Computed values

## NiCoSi4 (space group R-3m), neutral nickel antisite on the cobalt site (Ni_Co), 24 atoms per supercell
DFT (PBE) results
remark: doubtful: the average over energy may be far from the value at the Fermi level itself, and can even change the other way
density of states within about 0.4 eV of the Fermi energy: 0.180 states/eV per atom

## antiperovskite Mn3AgN (space group Pm-3m)
DFT (LDA) results
net spin moment: 1.91 Bohr magnetons per atom

## CsAgF3 (space group I4/mcm), neutral Cs vacancy, 30-atom cell
DFT (LDA) results
density of states within about 0.4 eV of the Fermi energy: 0.216 states/eV per atom

## PbTaSe2 (space group P-6m2), (11-20) facet, d_slab = 8.5 Å
DFT (LDA) results
specific surface energy: 1.09 J/m^2

## Ag3Mg (space group I4/mmm), neutral silver vacancy (V_Ag) (site 2 of 2), 32 atoms per supercell
DFT (PBEsol) results
mean outward relaxation of the nearest neighbours around the defect: -0.033 Å
max. displacement of host atoms: 0.091 Å

## ordered W0.5Mo0.5Ge0.5Si1.5 (space group P4mm), substitutional niobium impurity at the molybdenum site (Nb_Mo), site fraction 1/4
DFT (LDA) results
density of states within about 0.4 eV of the Fermi energy: 0.201 states/eV per atom

## Zr2W2C3 (space group R3m), B substituting for C (site 2 of 3), 1 in 12
PET-MAD-S 1.6 (machine-learned potential) results
substitution energy: 0.32 eV

## MgGeO3 (space group C2/m), (001) facet, d_slab = 6.2 Å
MACE-MPA-0 (machine-learned potential) results
specific surface energy: 0.59 J/m^2

## B2 AlRu, substitutional platinum impurity at the ruthenium site (Pt_Ru), site fraction 1/16
DFT (r2SCAN) results
cell parameter a: 2.985 Å
average distance from the impurity site to the 8 nearest atoms: 2.626 Å
relative change in mean atomic volume: 0.230 %

## SnPb4MgSe5S (space group Pm)
GLLB-SC results
directionally averaged hole effective mass (harmonic mean): 0.146 m_e

## C (space group Fd-3m), (111) facet, d_slab = 22.6 Å, hydrogen termination
PBE+D3(BJ) results
remark: doubtful: it includes the strain energy of another functional's geometry
surface energy referenced to the bulk and molecular H2: -0.698 J/m^2

## GeBiSbTe4 (space group R3m)
DFT (LDA) results
frequency of the lowest Γ-point optical mode (negative values denote imaginary frequencies): 36.48 1/cm

## Ga6TeSe3S2 (space group Cm)
PET-MAD-S 1.6+D3(BJ) (machine-learned potential) results
frequency of the lowest Γ-point optical mode (negative values denote imaginary frequencies): 56.91 1/cm

## Co3Ge2 (space group P-6m2)
DFT (PBEsol) results
net spin moment: 0.38 Bohr magnetons per atom

## In2SiS (space group R3m), (11-20) surface, 4.3 Å film
DFT (LDA) results
specific surface energy: 0.46 J/m^2

## CrBiO3 (space group R32)
HSE03 results
maximum local spin moment: 2.483 Bohr magnetons
measured: CrBiO3 (C2/c): ordered moment = 2.55 μB (for Cr, by neutron diffraction)